Computed values

According to PBE, SnOS (P2_13, #198) has a G_Hill of 11.92 GPa, a Young's modulus (Voigt–Reuss–Hill average) of 34.28 GPa, an elastic stiffness constant C11 of 103.6 GPa, an elastic stiffness constant C12 of 87.66 GPa, an elastic stiffness constant C44 of 15.61 GPa and a Poisson's ratio (Voigt–Reuss–Hill average) of 0.439.
At the LDA level, MnFePt2Ni4 (Pmmm, #47) shows a calculated VBM–CBM gap of 0.00 eV.
At the r2SCAN level, NaRh3Mn2O8 (R3m, #160) shows a net magnetization of 0.57 μ_B/atom.
At the PBEsol level, rutile tin dioxide (P4_2/mnm, #136) (+1% biaxial strain in the (001) plane) shows a calculated minimum direct band gap of 0.474 eV. Measurements on SnO2 (P42/mnm) find a band gap of 3.7 eV (n-type).
According to PBEsol, CoRuGeSi (P4mm, #99) (-2% biaxial strain in the (110) plane) has a lattice strain Δd/d_0 of the (110) planes of 1.311 %.
At the MACE-MPA-0 (machine-learned potential) level, Li2TaAsO6 (R-3, #148) shows a G_Hill of 106.8 GPa, a Young's modulus (Voigt–Reuss–Hill average) of 261.5 GPa, an elastic stiffness constant C11 of 291.0 GPa, an elastic stiffness constant C12 of 58.58 GPa, an elastic stiffness constant C13 of 111.9 GPa and an elastic stiffness constant C33 of 278.6 GPa.
According to r2SCAN, scandium tantalate (Pc, #7) (+1% biaxial strain in the (010) plane) has a calculated minimum direct band gap of 3.528 eV.
According to PBE+D3(BJ), silver telluride (Cmce, #64) has a D(E) averaged from about 0.2 eV below to about 0.2 eV above E_F of 0.093 states/eV per atom.
According to r2SCAN, ordered Ge0.5Si0.5O2 (P2_1, #4) has a calculated VBM–CBM gap of 5.18 eV.
According to PBEsol, ordered Sn0.5Si0.5O2 (P2_1/c, #14) has an a of 5.274 Å, a unit-cell edge length b of 4.552 Å, a c-axis length of 5.287 Å, a density ρ of 5.931 g/cm3, a mean nearest-neighbor separation of 1.820 Å and a conventional unit cell angle β of 111.5 degrees.
According to PBEsol+SOC, a two-dimensional crystal of WSSe (+0.8% biaxial strain in its plane) (remark: doubtful) has a CBM depth below vacuum of 3.48 eV.
At the PBE level, a two-dimensional crystal of MoVSe4 shows a net magnetization of 0.13 μ_B/atom.
At the PBE level, a two-dimensional crystal of GeSb2STe3 (+3% uniaxial strain in its plane, at right angles to a shortest lattice vector, other dimensions held) (remark: doubtful) shows a valence band maximum below the vacuum level of 5.06 eV.
According to GFN1-xTB (tight binding), Ge5Si3 (P3m1) has a mean atomic volume of 23.4 A^3/atom.
According to optB88-vdW, Ta2HfNbCo6Ge2 (P3m1, #156) has a D(E) averaged from about 0.4 eV below to about 0.4 eV above E_F of 1.094 states/eV per atom.
At the PET-OMat-S (machine-learned potential) level, Ba3HfZr2O9 (P4/mmm, #123) (at 3 GPa) shows a mean atomic volume of 14.8 A^3/atom.
According to PET-MAD-S 1.6 (machine-learned potential), Cs2CuBiCl6 (P4/mmm, #123) has a wavenumber of the lowest-lying optical phonon at the Brillouin zone centre (negative if imaginary) of -104.0 cm⁻¹.
At the r²SCAN+rVV10 level, 2H-WTe2 (P63/mmc) shows a mean atomic volume of 25.7 A^3/atom.
At the PET-OMAD-S (machine-learned potential) level, ordered AlAs0.5Sb0.5 (R3m, #160) shows a G_Hill of 30.76 GPa, a Young's modulus (Voigt–Reuss–Hill average) of 78.11 GPa, an elastic stiffness constant C11 of 101.7 GPa, an elastic stiffness constant C12 of 34.10 GPa, an elastic stiffness constant C13 of 31.41 GPa and an elastic stiffness constant C33 of 112.0 GPa.
At the SevenNet-0 (machine-learned potential) level, C40 chromium disilicide shows a mean atomic volume of 11.9 A^3/atom. When it is measured, the volume is 12.02 Å³/atom (diffraction).
According to r2SCAN, a sheet of SnGeF8 (on the lattice of TiSnF8) has a valence band maximum below the vacuum level of 11.22 eV.
According to rev-vdW-DF2, WMoSe2Te2 (P3m1, #156) (-2% biaxial strain in the (0001) plane) has a lattice strain Δd/d_0 of the (0001) planes of 0.989 %.
According to MACE-MPA-0 (machine-learned potential), PdCuAuSn (Pmm2, #25) (-1.2% biaxial strain in the (100) plane) has a strain energy of 1.796 meV atom⁻¹ and an average in-plane stress (tensile positive) of -1.480 GPa.
According to PBE, KFeCr2O8 (C2/m) (+2% biaxial strain in the (001) plane) (remark: doubtful: the differences between the cells may be largely numerical noise or rounding) has an effective mass of electrons of 1.18 m₀.
According to HSE06@PBE, ordered Ge1.5Si1.5N4 (R3, #146) (-3.6% biaxial strain in the (0001) plane) has a calculated VBM–CBM gap of 4.64 eV.
According to PBEsol, Pb2CGe (Cm, #8) (-3% biaxial strain in the (100) plane) (remark: doubtful) has a D(E) averaged from about 0.4 eV below to about 0.4 eV above E_F of 0.326 states/eV per atom and a strain energy of 11.85 meV atom⁻¹.
According to r2SCAN, Li3Ag3PAs (P3m1, #156) has a D(E) averaged from about 0.2 eV below to about 0.2 eV above E_F of 0.025 states/eV per atom.
According to rigid-ion Morse (force field), MgZn2O3 (P3m1, #156) (+2.4% biaxial strain in the (0001) plane, other dimensions held) has a strain energy of 12.98 meV atom⁻¹ and an average in-plane stress (tensile positive) of 6.937 GPa.
According to PBEsol, Co9Cu (Amm2) has a D(E) averaged from about 0.2 eV below to about 0.2 eV above E_F of 0.808 states/eV per atom, a spin polarization near the Fermi level of -59.90 % and a max. atomic spin moment m_s of 1.624 μB.
At the PBE level, a sheet of TaTe2 shows a mean nearest-neighbor separation of 2.811 Å, a vertical height h between the lowest and highest atoms of 3.661 Å, an a of 3.695 Å and an avg. NN distance at the Te site (3 neighbors) of 2.811 Å.
At the PBEsol level, LaScHf2O7 (C2) (+1.6% uniaxial strain along [010]) shows a calculated VBM–CBM gap of 4.13 eV.
According to PBE+D4, copper indium oxide (Pna2_1, #33) (remark: doubtful: it includes the strain energy of another functional's geometry) has a formation enthalpy of -0.84 eV atom⁻¹.